First-principles data

DFT-r2SCAN gives Ni15Cu4Ga [P4/mmm] a volume of 11 A^3/atom.

DFT-r2SCAN gives iron [Fm-3m] a volume of 13 A^3/atom. As measured, Fe (Im-3m) has a volume of 11.73 Å³/atom (diffraction).

DFT-r2SCAN gives PtIn [C2/m] a volume of 19 A^3/atom.

DFT-r2SCAN predicts that Rh2Sn5 intermetallic [C2/c] has a volume of 22 A^3/atom.